{"formula": "La2ThC2", "sg": "P-3m1", "xc": "r²SCAN+rVV10", "volume [Å³ per atom]": 24.5}
{"formula": "NbKS₂", "sg": "No. 166", "xc": "r²SCAN+rVV10", "volume [Å³ per atom]": 19.9, "experiment": "NbKS2 (P63/mmc): volume 19.65 Å³/atom (diffraction)"}